Task: estimate the r2SCAN result for ZnIn2GeN4 (Pc).
Answer: formation energy per atom -0.2 eV per atom

Task: estimate the r2SCAN result for BaY2CuO5 (Pnma).
Answer: formation energy per atom -3.0 eV per atom
Experiment gives it a formation enthalpy of -2656 kJ/mol (orthorhombic Pnma, 298 K, dissolution calorimetry).

Q: What does r²SCAN+D4 give for SbTe5 (C2221)?
A: The formation energy per atom is 0.0 eV per atom.

Task: estimate the HSE06 result for SrLaMgTaO6 (P2_1).
Answer: computed bandgap 5.9 eV

Task: estimate the HSE06 result for Ba15Sc16Ir4O45 (C2/m).
Answer: computed band gap with SOC 2.97 eV

Q: What does r²SCAN+rVV10 give for the (0001) facet of Ba3Ca2As3 (P6_3/mcm)?
A: The surface energy σ is 0.6 J m⁻².

Q: What does r²SCAN+U give for a neutral oxygen vacancy in Sr2PbO4-type manganese orthogermanate (O-rich conditions)?
A: The E_f is 4.8 eV.

Task: estimate the r2SCAN result for MgZnS2 (I-42d).
Answer: vertical energy gap from the conduction band edge to the next band up 0.55 eV, minimum splitting between the top two valence bands near the VBM 0.00 eV, hole effective mass in the lightest direction 1.11 mₑ, hole effective mass in the heaviest direction 1.16 mₑ, depth of the highest opposite-spin valence state below the valence band maximum 0.00 eV and splitting between the top two valence bands at the VBM 0.01 eV

Q: What does r2SCAN give for Fe5Al6 (Immm)?
A: The formation energy per atom is -0.2 eV per atom.

Q: What does r²SCAN+rVV10 give for HfSiSe (I4/mmm)?
A: The formation energy per atom is -1.1 eV per atom.

Task: estimate the HSE06 result for RbCuThSeS2 (Cmcm).
Answer: computed bandgap 2.8 eV

Task: estimate the r²SCAN+rVV10 result for the (01-12) facet of CsLa2SbS2 (P-3m1).
Answer: surface energy σ 0.5 J m⁻²